gold triiodide (AuI3) (P21/c, No. 14)
functional: LDA
remark: doubtful: the gap is so narrow that the bands may be crossed or inverted
theoretical minimum direct energy gap: 0.425 eV

Ba2CrNbO6 (barium chromium niobium oxide) (Fm-3m, No. 225), ε_[111] = -0.8%, uniaxial
functional: HSE
remark: not the ground state
net magnetization: 0.30 μB/atom

C10H14O4Pt (P-1, No. 2), biaxially strained by +1% in the (001) plane, cell otherwise fixed
functional: r2SCAN0
theoretical E_g: 4.52 eV

SbRuO3 (Pm-3m, No. 221)
functional: BEEF-vdW
lowest zone-center optical phonon frequency (negative if imaginary): -272.3 cm^-1
index of refraction at 193 nm: 1.527
optical constant k at λ = 193 nm: 2.203

Pt7Ge (Fm-3m)
functional: r²SCAN
average DOS within approximately ±0.2 eV of the Fermi level: 1.053 states/eV per atom

FeAu intermetallic (R-3m, No. 166), FM ordering
functional: LDA
average DOS within approximately ±0.4 eV of the Fermi level: 0.933 states/eV per atom
spin polarization P close to the Fermi level: -67.50 %
max. atomic spin moment m_s: 2.703 μ_B
lab value: FeAu (P4/mmm): ordered moment 2.5 μB (film, for Fe)

V2ReS4Se2 (P3m1, No. 156), at the lattice parameters of Ta2ReS4Se2
functional: v2-sregTM
net magnetization: 0.30 μB/atom

Mo4Ir2PtAg intermetallic (Pmm2, No. 25), +1.5% (001) biaxial strain
functional: GGA-PBEsol
average DOS within approximately ±0.2 eV of the Fermi level: 0.585 states/eV per atom
strain energy E_s: 11.83 meV atom⁻¹
mean in-plane stress σ_∥ (positive = tensile): 8.467 GPa

AlCl3 (R-3), on the lattice of CoCl3
functional: rev-vdW-DF2
average distance from each atom to its closest neighbor: 2.303 Å
avg. NN distance at the Al site (6 neighbors): 2.304 Å

YHf2Al4 intermetallic (I4/mmm, No. 139), +0.8% (001) biaxial strain
functional: r²SCAN
remark: doubtful: the average over energy may be far from the value at the Fermi level itself, and can even change the other way
average DOS within approximately ±0.2 eV of the Fermi level: 0.703 states/eV per atom

Sc4IrAg2Zn intermetallic (R-3m, No. 166)
functional: OFR2
theoretical E_g: 0.00 eV

UAsTe (I4/mmm, No. 139)
functional: r²SCAN
cell volume per atom: 25.7 Å³ per atom
lab value: volume 24.79 Å³/atom (diffraction)